Simulation summary

Measurements on PrB6 (Pm-3m) find a = 4.132 Å (300 K, X-ray diffraction). With rVV10, we obtain for PrB6 in Pm-3m a lattice parameter a of 4.152 angstrom.